DFT results

formula; space group; system; method; volume per atom [Å³ per atom]; experiment
Ga4Al3As7; R3; at 2 GPa; PET-MAD-S 1.6 (machine-learned potential); 22; -
orthorhombic GeNi; -; ε_[001] = -1.5%, uniaxial; PET-OMAD-S (machine-learned potential); 13; unstrained GeNi (Pnma): volume 13.40 Å³/atom (diffraction)
Cu7La3Pd2; #166; -; hybrid DFT (HSE06); 18; -
LaSi2Zn; #11; ε_[100] = +1.5%, uniaxial; DFT (r2SCAN); 20; -
cubic inverse perovskite Ca3GeO; -; at a pressure of 4 GPa; MACE-MPA-0 (machine-learned potential); 21; Ca3GeO (Pm-3m) at ambient pressure: volume 21.14 Å³/atom (diffraction)
Ag6Au; #166; -; DFT (PBEsol); 17; -
AgAs2AuCa2; #51; -; PET-OMAD-S (machine-learned potential); 22; -
N; #20; at a pressure of 0.5 GPa; HSE06+D3; 19; -
C10H10F6IN2P; C2/m; -; rVV10; 12; volume 12.51 Å³/atom (240 K, diffraction)
Br6CaLi2Mg; #146; -; SevenNet-l3i5 (machine-learned potential); 27; -
C6H18B3Cl6N3Si3; #161; -; SevenNet-0+D3(BJ) (machine-learned potential); 12; volume 13.68 Å³/atom (diffraction)
AsTa; #109; ε_[100] = +1%, uniaxial; optPBE-vdW; 18; -
LaMgOP; #166; -; MACE-MPA-0 (machine-learned potential); 20; -
Al8CoNi2; #2; -; DFT (r2SCAN); 15; -
ordered Cd0.125Hg0.375Zn0.5Se; #156; +1.6% isotropic strain within the (10-10) plane; DFT (r2SCAN); 26; -
Al3As4Ga4N3; #44; +2% isotropic strain within the (010) plane; DFT (PBEsol); 17; -